Computed values

Crystal; Space group; Theory; Volume [Å³/atom]; experiment
Tl3YNp2Te6; C2/m, No. 12; r2SCAN+rVV10; 35.2; -
Ba2Ni3Ge2; Pmma; DFT (r2SCAN); 21.3; -
LiScPdAl; F-43m, No. 216; DFT (r2SCAN); 16.0; -
C28H22N4O2; P-1, No. 2; r2SCAN+rVV10; 9.5; -
Cs2Se5; C2/m, No. 12; r2SCAN+rVV10; 33.5; -
HfFe4Ge2; P4_2/mnm, No. 136; DFT (r2SCAN); 13.9; -
La3Pt4Al7; C2/m, No. 12; DFT (r2SCAN); 19.7; -
GaPuF6; R-3m, No. 166; DFT (r2SCAN); 18.2; -
Ni15Ge4Si; P4/mmm, No. 123; DFT (r2SCAN); 10.9; -
C5H3Cl2HgI2N; C2/c, No. 15; r2SCAN+rVV10; 19.1; volume 19.44 Å³/atom (110 K, diffraction)
NiPd5; P4/mmm; DFT (r2SCAN); 14.3; -
La3Au2In4; C2/m, No. 12; DFT (r2SCAN); 26.9; -
CaMgAu; Pnma, No. 62; DFT (r2SCAN); 23.5; -
Sr2CaCu9; R-3m, No. 166; DFT (r2SCAN); 16.8; -
C2H2BrN3; Pbca, No. 61; r2SCAN+rVV10; 12.7; volume 13.56 Å³/atom (296 K, diffraction)
Ca4MgAu5; P4/mmm, No. 123; DFT (r2SCAN); 22.3; -
La3RhPt2In3; P-62m, No. 189; DFT (r2SCAN); 23.8; -
Co2Rh3; Immm, No. 71; DFT (r2SCAN); 12.8; -
La3Pd3Cu2; Cmcm, No. 63; DFT (r2SCAN); 22.4; -
SrMgSn6; Amm2, No. 38; DFT (r2SCAN); 29.0; -
Mn2HfTiO6; R3, No. 146; r2SCAN+U; 11.4; -
Mg3InSn2; C2/c, No. 15; DFT (r2SCAN); 24.2; -
HfZnGa; P63/mmc; DFT (r2SCAN); 16.6; -
Ta5Nb4Rh; P4/mmm, No. 123; DFT (r2SCAN); 17.6; -
YPt2Zn2; P21/m; DFT (r2SCAN); 18.4; -
Cs2MgNp2S6; C2/m, No. 12; r2SCAN+rVV10; 30.2; -
Fr2P3; Fmmm, No. 69; r2SCAN+rVV10; 36.7; -
KGd2AgSe4; Cmcm, No. 63; r2SCAN+rVV10; 26.8; -
C12H12N2O4S2; C2/c, No. 15; r2SCAN+rVV10; 10.3; -
Zr5Si; Cmmm; DFT (r2SCAN); 21.1; -
BiCrCl6; C2, No. 5; r2SCAN+U+rVV10; 26.6; -
NiGa2Al6; P-62m, No. 189; DFT (r2SCAN); 15.8; -